Relaxed structures from a DFT study of interstitial Cl in LiTaO3 (R3c)

They can include metastable forms and reference structures, such as a clean host or a free molecule. Learned potentials proposed many of the starting structures, and made any amorphous part.

A periodic cell (ClLi16O48Ta16, charge +1), relaxed in r2SCAN with forces of up to 0.18 eV/Å left:
81
Lattice="5.1374 -8.8982 0 -5.1374 -8.8982 0 -5.1374 -2.9661 -9.201" pbc="T T T"
Li -7.645 -7.425 -9.149
Ta -5.081 -14.851 -8.543
Ta -7.679 -10.352 -8.522
Ta -2.487 -10.354 -8.529
Ta -5.077 -5.946 -8.398
O -1.808 -8.745 -7.689
O -4.418 -13.296 -7.598
O -6.679 -11.72 -7.579
O -4.16 -19.479 -7.519
O -4.08 -16.148 -7.53
O -6.702 -15.014 -7.485
O -1.584 -15.02 -7.461
O -1.499 -11.654 -7.51
O -4.157 -10.53 -7.546
O -7.022 -8.845 -7.53
O -4.037 -7.226 -7.509
O -4.395 -4.394 -7.49
Li -5.009 -17.805 -6.925
Li -7.624 -13.353 -6.873
Li -2.527 -13.331 -6.859
Li -5.104 -8.842 -6.889
Ta -5.094 -11.858 -6.385
Ta -2.556 -16.315 -6.163
Ta 0.087 -11.915 -6.227
Ta -2.374 -7.414 -6.229
O -3.799 -8.643 -5.384
Cl -2.354 -9.776 -5.251
O -3.516 -17.665 -5.207
O -3.171 -14.811 -5.18
O -0.978 -13.166 -5.238
O -6.108 -13.127 -5.235
O -3.582 -12.229 -5.236
O -5.71 -10.413 -5.174
O -0.502 -10.347 -5.179
O -6.065 -7.63 -5.173
O -0.764 -7.529 -5.195
O -3.097 -5.923 -5.218
O -3.449 -3.169 -5.197
Li -5.065 -14.748 -4.621
Li -7.686 -10.397 -4.601
Li -5.07 -5.961 -4.622
Ta -2.516 -13.301 -3.898
Li -5.078 -11.852 -3.861
Ta -5.181 -8.905 -3.852
Ta -2.505 -4.471 -3.909
Ta 0.106 -8.828 -3.806
O -1.658 -17.975 -2.899
O -1.52 -14.649 -2.927
O 0.982 -13.555 -2.945
O -4.204 -13.433 -2.909
O -1.871 -11.813 -2.903
O -4.187 -10.26 -2.881
O 1.075 -10.218 -2.904
O -4.43 -7.388 -2.936
O 0.775 -7.316 -2.889
O -1.489 -5.762 -2.919
O -1.778 -2.927 -2.924
O -1.468 -9.011 -2.747
Li -2.499 -16.265 -2.258
Li 0.045 -11.854 -2.35
Li -2.512 -7.386 -2.252
Li 0.061 -2.918 -1.798
Ta 0.047 -14.825 -1.633
Ta -2.527 -10.367 -1.626
Ta 2.626 -10.402 -1.567
Ta 0.052 -5.889 -1.582
O -0.95 -16.165 -0.662
O -0.586 -13.299 -0.645
O -3.535 -11.659 -0.591
O 1.629 -11.737 -0.637
O -0.9 -10.615 -0.614
O 1.99 -8.859 -0.606
O -3.174 -8.829 -0.646
O -0.942 -7.203 -0.618
O -3.445 -6.124 -0.635
O 1.71 -6.122 -0.648
O -0.574 -4.371 -0.571
O -0.882 -1.686 -0.574
Li 0.025 -8.9 -0.191
Li -2.521 -13.34 -0.039
Li -5.074 -8.893 -0.042

A periodic cell (ClLi38O114Ta38, charge +1), relaxed in r2SCAN:
191
Lattice="7.706 10.3812 4.6005 12.8434 -1.483 -4.6005 -5.1374 11.8642 -4.6005" pbc="T T T"
O 8.367 8.925 -7.528
O 6.151 10.586 -7.517
O 8.641 11.643 -7.545
Li 5.133 8.909 -6.869
Li 10.292 8.873 -6.866
Li 7.79 13.336 -6.921
Ta 2.547 10.383 -6.377
Ta 10.283 5.938 -6.186
Ta 7.756 10.344 -6.227
Ta 10.287 14.822 -6.189
O 3.86 13.613 -5.397
Cl 5.19 12.495 -5.257
O 12.221 3.041 -5.243
O 9.275 4.615 -5.242
O 6.801 5.728 -5.242
O 11.935 5.736 -5.232
O 4.503 7.42 -5.184
O 9.626 7.458 -5.22
O 11.839 9.027 -5.226
O 1.549 9.111 -5.224
O 6.675 9.089 -5.235
O 4.063 9.996 -5.232
O -0.938 10.181 -5.217
O 9.383 10.154 -5.242
O 1.952 11.824 -5.16
O 7.238 11.898 -5.201
O 12.183 11.892 -5.208
O 9.299 13.536 -5.204
O 11.939 14.62 -5.238
O 6.869 14.718 -5.223
O 9.643 16.379 -5.247
O 11.861 17.95 -5.229
Li 10.278 2.952 -4.632
Li 2.563 7.437 -4.625
Li 7.701 7.409 -4.561
Li 12.855 7.42 -4.552
Li -0.027 11.848 -4.616
Li 10.255 11.868 -4.555
Li 12.845 16.303 -4.564
Li 7.73 16.368 -4.561
Ta 10.314 0.029 -3.928
Ta 7.719 4.467 -3.888
Ta 12.915 4.479 -3.932
Ta 0.002 8.9 -3.89
Ta 5.159 8.947 -3.897
Ta 10.265 8.896 -3.871
Li 2.587 10.376 -3.869
Ta -2.545 13.333 -3.897
Ta 12.848 13.354 -3.878
Ta 10.274 17.767 -3.913
Ta 15.413 17.772 -3.897
Ta 2.454 13.336 -3.826
Ta 7.714 13.4 -3.836
O 10.972 1.645 -3.098
O 8.619 -0.165 -2.963
O 8.759 3.171 -2.961
O 10.94 19.338 -2.999
O 5.78 1.522 -2.916
O 3.574 3.138 -2.934
O 13.862 3.138 -2.941
O 6.075 4.237 -2.913
O 11.224 4.314 -2.916
O 3.227 6.014 -2.932
O 8.347 6.006 -2.94
O 13.499 6 -2.936
O 1.01 7.587 -2.923
O 6.123 7.588 -2.927
O 11.278 7.576 -2.923
O -1.638 8.71 -2.92
O 8.617 8.706 -2.924
O 13.754 8.712 -2.897
O 3.455 8.806 -2.906
O 0.741 10.429 -2.924
O 5.783 10.432 -2.889
O 10.911 10.431 -2.923
O 16.069 10.442 -2.899
O -1.558 11.995 -2.934
O 3.454 11.981 -2.865
O 13.853 12.022 -2.933
O 8.725 12.054 -2.919
O 11.206 13.147 -2.918
O 0.835 13.174 -2.905
O 16.327 13.16 -2.918
O 3.217 14.838 -2.924
O -1.927 14.872 -2.925
O 8.412 14.907 -2.908
O 13.498 14.876 -2.934
O 1.005 16.474 -2.932
O 6.16 16.484 -2.924
O 11.288 16.477 -2.931
O 16.426 16.474 -2.934
O 3.488 17.563 -2.946
O 8.641 17.605 -2.928
O 13.768 17.595 -2.925
O 6.148 13.231 -2.762
Li 7.708 1.559 -2.37
Li -0.004 5.947 -2.309
Li 5.148 5.946 -2.284
Li 15.418 5.931 -2.272
Li 10.255 5.988 -2.267
Li 7.706 10.399 -2.263
Li 12.829 10.394 -2.286
Li 10.31 14.839 -2.254
Li 15.418 14.848 -2.263
Li 7.678 19.27 -2.263
Li -0.026 14.864 -2.239
Li 5.138 14.873 -2.214
Li 2.554 10.415 -1.815
Ta 10.421 3.055 -1.687
Ta 0.022 2.992 -1.6
Ta 5.121 2.984 -1.592
Ta 7.687 7.424 -1.586
Ta 12.835 7.425 -1.574
Ta 18.008 7.408 -1.573
Ta 2.599 7.459 -1.605
Ta -0.028 11.848 -1.552
Ta 5.131 11.886 -1.604
Ta 10.263 11.881 -1.585
Ta 15.397 11.886 -1.577
Ta 2.565 16.302 -1.594
Ta 7.715 16.321 -1.578
Ta 12.851 16.324 -1.577
Ta 5.127 20.758 -1.589
O 19.554 10.546 -0.652
O 1.919 0.048 -0.632
O 4.124 1.635 -0.641
O 6.734 2.748 -0.584
O 1.65 2.761 -0.621
O 4.481 4.506 -0.629
O 9.664 4.468 -0.638
O 1.593 6.12 -0.626
O 6.701 6.084 -0.638
O 11.843 6.096 -0.622
O 4.229 7.23 -0.635
O 9.345 7.193 -0.635
O 14.491 7.207 -0.639
O 7.061 8.947 -0.619
O 1.943 8.957 -0.587
O 12.178 8.955 -0.634
O 17.36 8.955 -0.624
O 14.403 10.549 -0.626
O 4.118 10.58 -0.581
O 9.261 10.556 -0.632
O 6.754 11.647 -0.606
O 1.618 11.652 -0.582
O 11.924 11.67 -0.627
O 17.055 11.663 -0.647
O 4.481 13.404 -0.613
O 9.633 13.411 -0.62
O 14.755 13.403 -0.611
O 1.561 14.978 -0.639
O 6.712 15.02 -0.612
O 11.842 14.985 -0.634
O 4.218 16.105 -0.642
O 9.367 16.131 -0.618
O 1.927 17.834 -0.629
O 7.076 17.862 -0.627
O 4.13 19.43 -0.638
O 1.665 20.566 -0.614
Li 15.429 8.9 -0.12
Li 2.584 4.449 0.034
Li 7.726 4.437 0.001
Li 5.145 8.932 0.032
Li 10.252 8.895 0.025
Li 2.561 13.342 0.046
Li 7.694 13.353 0.012
Li 12.841 13.372 0.027
Li 5.143 17.788 0.029
Ta 5.143 5.94 0.712
Ta 10.275 5.927 0.709
Ta 7.701 10.394 0.717
Ta 12.809 10.41 0.692
Ta 5.125 14.833 0.72
Ta 10.287 14.858 0.71
Ta 2.58 10.388 0.797
O 13.798 9.029 1.634
O 3.499 5.732 1.665
O 5.793 7.466 1.675
O 10.909 7.461 1.669
O 3.57 9.054 1.714
O 8.707 9.059 1.666
O 6.058 10.171 1.677
O 11.185 10.18 1.67
O 8.356 11.924 1.668
O 6.148 13.526 1.672
O 8.642 14.641 1.677
O 5.782 16.377 1.662
Li 7.723 7.408 2.295
Li 5.155 11.881 2.305
Li 10.272 11.869 2.322
Li 7.721 10.394 4.584

A periodic cell (ClLi16O48Ta16, charge +3), relaxed in r2SCAN with forces of up to 0.23 eV/Å left:
81
Lattice="5.1374 -8.8982 0 -5.1374 -8.8982 0 -5.1374 -2.9661 -9.201" pbc="T T T"
Li 0.002 -11.884 -9.124
Li -2.522 -7.384 -8.748
Ta -5.117 -14.83 -8.537
Ta -7.686 -10.362 -8.515
Ta -2.548 -10.331 -8.485
Ta -5.096 -5.922 -8.52
O -4.086 -16.157 -7.593
O -6.966 -8.843 -7.583
O -4.459 -4.359 -7.571
O -4.183 -19.452 -7.535
O -6.734 -15.032 -7.481
O -1.585 -15.031 -7.545
O -4.496 -13.284 -7.537
O -6.691 -11.66 -7.518
O -1.546 -11.655 -7.52
O -4.213 -10.528 -7.532
O -1.924 -8.826 -7.489
O -4.08 -7.2 -7.492
Li -2.537 -13.344 -7.23
Li -7.678 -13.327 -7.065
Li -5.133 -17.763 -6.94
Li -5.062 -8.832 -6.867
Ta -2.503 -16.413 -6.318
Ta -5.065 -11.78 -6.28
Ta 0.036 -11.836 -6.224
Ta -2.558 -7.356 -6.13
O -3.549 -17.627 -5.289
O -3.297 -14.854 -5.336
O -0.975 -13.212 -5.274
O -6.045 -13.183 -5.23
O -3.448 -12.049 -5.236
O -5.726 -10.33 -5.206
O -0.597 -10.321 -5.225
O -3.528 -8.707 -5.204
O -6.049 -7.642 -5.242
O -0.897 -7.575 -5.204
O -3.453 -3.149 -5.232
O -3.213 -5.845 -5.149
Li -5.121 -5.99 -4.652
Li -2.534 -19.209 -4.561
Li -2.535 -10.33 -4.631
Li -0.01 -5.972 -4.606
Ta -2.626 -13.54 -4.202
Ta -2.365 -4.365 -4.048
Ta -5.093 -8.893 -3.892
Ta 0.045 -8.83 -3.948
O 0.715 -13.378 -2.95
O 1.201 -9.991 -2.951
O -4.478 -7.276 -2.963
O 0.653 -7.285 -2.968
O -1.533 -17.971 -2.869
O -1.598 -14.647 -2.926
O -4.091 -13.506 -2.926
O -1.721 -12.009 -2.898
Cl -0.056 -11.958 -2.888
O -4.028 -10.226 -2.95
O -1.559 -9.186 -2.913
O -1.559 -5.694 -2.913
O -1.937 -2.895 -2.919
Li -2.544 -7.345 -2.359
Li -5.089 -11.837 -2.322
Li 2.544 -7.454 -2.333
Li -2.553 -13.378 -1.603
Ta 2.624 -10.342 -1.551
Ta 0.009 -5.918 -1.599
Ta -0.041 -14.917 -1.544
Ta -2.562 -10.278 -1.537
O -3.457 -11.768 -0.673
O -0.983 -7.244 -0.653
O -3.487 -6.11 -0.661
O -0.593 -4.366 -0.653
O -0.98 -16.204 -0.594
O -0.738 -13.365 -0.589
O 1.62 -11.646 -0.584
O -0.956 -10.538 -0.553
O -3.244 -8.812 -0.618
O 1.956 -8.808 -0.601
O 1.704 -6.046 -0.634
O -0.845 -1.664 -0.625
Li 0.036 -8.896 -0.065
Li -2.541 -4.407 -0.095

A periodic cell (ClLi16O48Ta16, charge +5), relaxed in r2SCAN with forces of up to 0.29 eV/Å left:
81
Lattice="5.1374 -8.8982 0 -5.1374 -8.8982 0 -5.1374 -2.9661 -9.201" pbc="T T T"
Ta -4.988 -14.814 -8.609
Ta -7.705 -10.357 -8.518
Ta -2.501 -10.345 -8.508
Ta -5.102 -6.06 -8.39
O -4.397 -13.271 -7.605
O -6.664 -11.67 -7.56
O -7.045 -8.825 -7.564
O -1.866 -8.768 -7.563
O -4.181 -19.476 -7.485
O -4.065 -16.099 -7.523
O -6.687 -14.903 -7.54
O -1.504 -11.653 -7.503
O -4.158 -10.513 -7.547
O -4.363 -4.457 -7.492
O -1.6 -14.958 -7.435
O -4.102 -7.286 -7.353
Li -5.055 -17.754 -7.249
Li -2.541 -13.264 -6.854
Li -5.169 -8.933 -6.93
Li -7.575 -13.247 -6.835
Ta -5.068 -11.856 -6.397
Ta 0.096 -12.041 -6.345
Ta -2.307 -7.207 -6.338
Ta -2.479 -16.254 -6.236
O -3.448 -17.72 -5.262
O -5.963 -7.682 -5.252
O -3.161 -14.848 -5.156
O -6.11 -13.051 -5.23
O -0.986 -13.131 -5.217
O -3.521 -12.159 -5.225
O -5.587 -10.329 -5.194
O -0.967 -10.181 -5.172
O -0.791 -7.57 -5.213
O -3.104 -5.88 -5.213
O -3.52 -3.125 -5.186
O -3.127 -8.971 -5.14
Li -7.573 -10.477 -4.764
Li -5.114 -14.694 -4.621
Li -5.052 -5.945 -4.591
Cl -2.293 -10.013 -4.435
Ta 0.358 -8.725 -3.958
Ta -2.539 -13.348 -3.885
Li -5.068 -11.836 -3.871
Ta -2.534 -4.416 -3.886
Ta -5.241 -8.886 -3.822
O -1.719 -9.185 -3.195
O -4.428 -7.374 -2.978
O -1.671 -17.928 -2.881
O -1.525 -14.655 -2.914
O 0.977 -13.533 -2.922
O -4.22 -13.438 -2.896
O -1.905 -11.81 -2.872
O 0.998 -10.164 -2.911
O 0.78 -7.3 -2.899
O -1.494 -5.722 -2.927
O -1.788 -2.866 -2.942
O -4.165 -10.246 -2.848
Li 0.03 -11.834 -2.398
Li -2.581 -7.292 -2.257
Li -2.494 -16.223 -2.153
Li -0.043 -2.992 -1.823
Ta 0.034 -14.813 -1.641
Ta 2.639 -10.373 -1.56
Ta 0.025 -5.907 -1.577
Ta -2.608 -10.503 -1.449
O 1.643 -11.742 -0.668
O -0.881 -10.562 -0.66
O -0.989 -7.25 -0.688
O -0.965 -16.124 -0.639
O -0.573 -13.296 -0.612
O -3.164 -8.874 -0.647
O 2.004 -8.85 -0.605
O -3.465 -6.16 -0.643
O 1.679 -6.132 -0.635
O -0.887 -1.728 -0.556
O -3.539 -11.796 -0.51
O -0.608 -4.406 -0.524
Li -2.464 -13.442 -0.11
Li -5.127 -8.882 -0.135
Li 0.049 -8.859 -0.141
Li -2.553 -4.517 -0.049

A periodic cell (ClLi38O114Ta38, charge +5), relaxed in r2SCAN with forces of up to 0.13 eV/Å left:
191
Lattice="7.706 10.3812 4.6005 12.8434 -1.483 -4.6005 -5.1374 11.8642 -4.6005" pbc="T T T"
O 8.432 8.843 -7.533
O 6.157 10.552 -7.511
O 8.627 11.644 -7.477
Li 10.367 8.825 -6.871
Li 5.127 8.871 -6.884
Ta 7.796 10.158 -6.402
Ta 2.58 10.353 -6.383
Ta 10.371 14.908 -6.305
Ta 10.278 5.922 -6.184
O 11.955 5.721 -5.265
O 9.355 13.442 -5.289
O 11.931 14.599 -5.252
O 12.228 3.015 -5.211
O 9.305 4.591 -5.206
O 6.807 5.692 -5.2
O 4.514 7.446 -5.202
O 9.624 7.456 -5.236
O 11.808 9.029 -5.224
O 1.594 9.136 -5.198
O 6.693 9.104 -5.221
O 4.148 10.101 -5.227
O -0.922 10.158 -5.22
O 9.29 10.197 -5.211
O 2.018 11.863 -5.167
O 12.203 11.88 -5.199
O 6.686 12.05 -5.187
O 4.511 13.255 -5.162
O 6.857 14.663 -5.217
O 9.631 16.327 -5.223
O 11.845 17.926 -5.219
Li 10.304 2.931 -4.79
Li -0.026 11.816 -4.686
Li 2.562 7.411 -4.629
Li 12.815 7.409 -4.562
Li 10.326 11.785 -4.609
Li 12.806 16.272 -4.554
Li 7.701 16.426 -4.556
Li 7.714 7.376 -4.548
Cl 5.372 12.225 -4.447
Ta 12.99 4.509 -3.999
Ta 8.025 13.555 -4.004
Ta 15.384 17.635 -3.979
Ta 10.299 0.014 -3.921
Ta 7.745 4.44 -3.865
Ta 0.017 8.907 -3.866
Ta 5.172 8.882 -3.91
Ta 10.232 8.895 -3.874
Li 2.621 10.372 -3.861
Ta -2.543 13.306 -3.89
Ta 12.838 13.339 -3.865
Ta 10.271 17.737 -3.904
Ta 2.394 13.307 -3.826
O 5.932 13.065 -3.21
O 13.499 6.017 -2.951
O 10.859 10.452 -2.952
O 8.611 12.084 -2.95
O 3.238 14.806 -2.953
O 10.943 19.322 -2.979
O 8.643 -0.153 -2.924
O 5.759 1.511 -2.937
O 10.963 1.563 -2.949
O 3.593 3.136 -2.896
O 8.766 3.104 -2.858
O 13.867 3.155 -2.947
O 6.11 4.204 -2.893
O 11.254 4.38 -2.946
O 3.242 6.008 -2.938
O 8.361 5.979 -2.926
O 1.033 7.59 -2.927
O 6.125 7.56 -2.92
O 11.256 7.598 -2.917
O -1.62 8.69 -2.909
O 8.591 8.687 -2.92
O 13.701 8.722 -2.869
O 3.467 8.807 -2.911
O 0.751 10.442 -2.916
O 5.782 10.421 -2.88
O 16.062 10.408 -2.901
O -1.555 11.985 -2.91
O 3.484 11.954 -2.872
O 13.841 12.025 -2.905
O 11.171 13.147 -2.936
O 16.345 13.107 -2.94
O 0.84 13.186 -2.88
O -1.932 14.867 -2.943
O 8.489 14.94 -2.916
O 13.491 14.87 -2.923
O 1.007 16.429 -2.94
O 16.437 16.43 -2.94
O 6.18 16.459 -2.931
O 11.298 16.476 -2.91
O 3.48 17.538 -2.935
O 8.636 17.6 -2.909
O 13.796 17.578 -2.906
Li 12.913 1.509 -2.724
Li 7.642 1.505 -2.405
Li 0.004 5.954 -2.357
Li 5.16 5.901 -2.302
Li 15.409 5.968 -2.256
Li 10.254 6.059 -2.266
Li 7.701 10.407 -2.266
Li 12.785 10.405 -2.272
Li 15.421 14.786 -2.263
Li 7.684 19.286 -2.276
Li -0.044 14.843 -2.202
Li 5.1 14.927 -2.194
Li 10.373 14.855 -2.17
Ta 10.47 3.17 -1.79
Li 2.475 10.349 -1.797
Ta 5.142 2.944 -1.603
Ta 0.022 2.982 -1.608
Ta 7.704 7.43 -1.581
Ta 12.809 7.4 -1.556
Ta 17.997 7.388 -1.558
Ta 2.639 7.465 -1.619
Ta 10.239 11.879 -1.595
Ta 15.397 11.851 -1.574
Ta 2.57 16.222 -1.625
Ta 12.878 16.301 -1.568
Ta 5.139 20.734 -1.58
Ta 5.052 11.725 -1.46
Ta -0.031 11.827 -1.53
Ta 7.706 16.354 -1.545
O 6.87 2.657 -0.664
O 9.221 10.555 -0.658
O 4.509 13.366 -0.672
O 6.706 14.962 -0.683
O 4.22 16.067 -0.663
O 1.926 0.018 -0.6
O 4.151 1.622 -0.604
O 1.642 2.721 -0.606
O 9.655 4.413 -0.604
O 4.532 4.467 -0.62
O 1.634 6.093 -0.65
O 6.722 6.059 -0.63
O 11.807 6.068 -0.639
O 4.249 7.202 -0.638
O 9.344 7.17 -0.625
O 14.467 7.176 -0.625
O 1.939 8.928 -0.569
O 7.048 8.928 -0.605
O 12.161 8.929 -0.608
O 17.368 8.929 -0.593
O 14.393 10.534 -0.621
O 19.556 10.558 -0.622
O 1.628 11.616 -0.574
O 11.884 11.642 -0.639
O 17.067 11.636 -0.634
O 6.745 11.666 -0.624
O 9.638 13.411 -0.62
O 14.801 13.383 -0.602
O 1.558 14.951 -0.63
O 11.851 14.985 -0.62
O 9.357 16.116 -0.598
O 1.902 17.774 -0.632
O 7.08 17.855 -0.595
O 4.125 19.399 -0.642
O 1.665 20.524 -0.602
O 4.108 10.458 -0.526
Li 2.621 4.393 -0.076
Li 15.404 8.871 -0.129
Li 7.753 4.389 -0.035
Li 10.238 8.892 0.02
Li 7.71 13.341 0.01
Li 12.86 13.34 0.009
Li 5.147 17.768 0.031
Li 5.157 8.844 0.107
Li 2.564 13.322 0.057
Ta 5.218 5.92 0.677
Ta 10.263 5.908 0.732
Ta 7.705 10.372 0.727
Ta 12.792 10.38 0.687
Ta 5.14 14.816 0.712
Ta 10.294 14.845 0.723
Ta 2.508 10.348 0.852
O 3.511 5.75 1.654
O 5.788 7.449 1.676
O 10.905 7.432 1.687
O 13.823 9.049 1.657
O 8.711 9.058 1.673
O 6.057 10.153 1.694
O 11.181 10.16 1.688
O 8.351 11.907 1.674
O 6.155 13.507 1.667
O 8.652 14.633 1.692
O 5.785 16.35 1.65
O 3.545 9.042 1.756
Li 7.727 7.4 2.26
Li 5.148 11.86 2.316
Li 10.266 11.853 2.312
Li 7.697 10.376 4.396

A periodic cell (ClLi16O48Ta16, charge +4, atomic moments summing to 0.9 μB), relaxed in r2SCAN with forces of up to 0.17 eV/Å left:
81
Lattice="5.1374 -8.8982 0 -5.1374 -8.8982 0 -5.1374 -2.9661 -9.201" pbc="T T T"
Li -0.005 -11.892 -9.084
Li -2.528 -7.372 -8.732
Ta -5.119 -14.813 -8.497
Ta -7.679 -10.354 -8.507
Ta -2.554 -10.325 -8.48
Ta -5.095 -5.929 -8.52
O -4.086 -16.152 -7.601
O -6.966 -8.844 -7.575
O -4.461 -4.365 -7.575
O -4.174 -19.453 -7.526
O -6.742 -15.018 -7.48
O -1.587 -15.036 -7.547
O -4.47 -13.285 -7.539
O -6.67 -11.663 -7.528
O -1.541 -11.646 -7.522
O -4.206 -10.52 -7.522
O -1.926 -8.818 -7.492
O -4.073 -7.201 -7.494
Li -2.508 -13.33 -7.247
Li -7.686 -13.299 -7.091
Li -5.131 -17.762 -6.964
Li -5.062 -8.819 -6.886
Ta -2.507 -16.415 -6.314
Ta -5.057 -11.77 -6.276
Ta 0.04 -11.84 -6.229
Ta -2.574 -7.346 -6.119
O -3.567 -17.623 -5.295
O -3.289 -14.854 -5.323
O -0.963 -13.221 -5.282
O -6.028 -13.188 -5.243
O -3.437 -12.042 -5.223
O -5.735 -10.337 -5.202
O -0.603 -10.347 -5.203
O -3.545 -8.706 -5.208
O -6.058 -7.647 -5.238
O -0.903 -7.578 -5.206
O -3.45 -3.152 -5.235
O -3.221 -5.847 -5.12
Li -2.538 -10.309 -4.676
Li -5.124 -5.989 -4.685
Li -2.563 -19.214 -4.593
Li -0.001 -5.979 -4.6
Ta -2.608 -13.544 -4.217
Ta -2.337 -4.341 -4.064
Ta 0.008 -8.837 -3.962
Ta -5.105 -8.901 -3.902
O 0.692 -13.278 -2.96
O -4.031 -10.223 -2.951
O 1.184 -10.056 -2.986
O -4.484 -7.28 -2.971
O 0.644 -7.314 -2.968
O -1.564 -17.972 -2.882
O -1.578 -14.632 -2.925
O -4.064 -13.512 -2.929
O -1.599 -11.967 -2.923
O -1.581 -9.172 -2.915
O -1.544 -5.684 -2.925
O -1.915 -2.894 -2.923
Cl -0.06 -11.987 -2.513
Li 2.526 -7.439 -2.352
Li -2.541 -7.303 -2.368
Li -5.067 -11.858 -2.329
Li -2.591 -13.42 -1.586
Ta 2.649 -10.329 -1.554
Ta 0.004 -5.923 -1.606
Ta -0.045 -14.972 -1.542
Ta -2.595 -10.248 -1.533
O -3.452 -11.768 -0.684
O -0.993 -7.242 -0.662
O -3.487 -6.112 -0.669
O -0.587 -4.369 -0.655
O -0.976 -16.235 -0.594
O -0.738 -13.389 -0.591
O 1.591 -11.657 -0.642
O -0.949 -10.557 -0.595
O -3.266 -8.811 -0.597
O 1.95 -8.82 -0.6
O 1.707 -6.06 -0.646
O -0.846 -1.663 -0.621
Li 0.028 -8.891 -0.093
Li -2.54 -4.409 -0.116

A periodic cell (ClLi16O48Ta16, charge +2, atomic moments summing to 0.9 μB), relaxed in r2SCAN with forces of up to 0.28 eV/Å left:
81
Lattice="5.1374 -8.8982 0 -5.1374 -8.8982 0 -5.1374 -2.9661 -9.201" pbc="T T T"
Li -7.637 -7.434 -9.155
Ta -5.03 -14.835 -8.579
Ta -7.696 -10.344 -8.532
Ta -2.485 -10.339 -8.512
Ta -5.104 -5.95 -8.416
O -4.407 -13.29 -7.599
O -6.679 -11.708 -7.584
O -1.85 -8.761 -7.603
O -4.169 -19.476 -7.513
O -4.081 -16.132 -7.515
O -1.593 -15.012 -7.46
O -6.697 -14.947 -7.518
O -1.493 -11.655 -7.506
O -4.158 -10.538 -7.546
O -7.028 -8.841 -7.534
O -4.075 -7.245 -7.48
O -4.381 -4.41 -7.494
Li -5.044 -17.78 -6.915
Li -7.623 -13.286 -6.886
Li -5.094 -8.866 -6.868
Li -2.53 -13.33 -6.841
Ta -5.117 -11.866 -6.402
Ta 0.099 -11.956 -6.254
Ta -2.413 -7.249 -6.306
Ta -2.54 -16.327 -6.167
O -3.575 -8.723 -5.308
O -3.543 -17.651 -5.213
O -3.165 -14.828 -5.174
O -0.98 -13.171 -5.237
O -6.111 -13.122 -5.241
O -3.575 -12.232 -5.237
O -5.665 -10.391 -5.191
Cl -2.378 -10.035 -5.202
O -5.999 -7.671 -5.222
O -0.893 -7.646 -5.203
O -3.146 -5.866 -5.228
O -3.448 -3.141 -5.199
O -0.533 -10.392 -5.13
Li -5.091 -14.785 -4.625
Li -7.663 -10.375 -4.636
Li -5.09 -5.95 -4.599
Ta -2.516 -13.332 -3.882
Li -5.064 -11.848 -3.87
Ta -2.511 -4.427 -3.878
Ta -5.16 -8.897 -3.843
Ta 0.101 -8.826 -3.796
O -1.633 -17.969 -2.896
O -1.512 -14.67 -2.929
O 0.981 -13.531 -2.928
O -4.205 -13.434 -2.905
O -1.881 -11.838 -2.888
O -4.182 -10.263 -2.877
O 1.082 -10.203 -2.894
O -4.425 -7.372 -2.946
O 0.753 -7.3 -2.907
O -1.496 -5.747 -2.932
O -1.762 -2.905 -2.927
O -1.498 -9.031 -2.788
Li 0.034 -11.836 -2.363
Li -2.506 -7.388 -2.271
Li -2.506 -16.262 -2.249
Li 0.07 -2.921 -1.811
Ta 0.049 -14.821 -1.624
Ta -2.527 -10.378 -1.615
Ta 2.632 -10.372 -1.568
Ta 0.049 -5.887 -1.581
O -0.95 -16.146 -0.642
O -0.587 -13.301 -0.628
O -3.534 -11.667 -0.579
O 1.648 -11.739 -0.642
O -0.879 -10.607 -0.635
O -3.171 -8.831 -0.645
O 1.997 -8.847 -0.609
O -0.951 -7.2 -0.63
O -3.442 -6.119 -0.636
O 1.704 -6.12 -0.641
O -0.582 -4.366 -0.573
O -0.876 -1.682 -0.565
Li 0.026 -8.88 -0.193
Li -2.52 -13.336 -0.078
Li -5.076 -8.885 -0.047
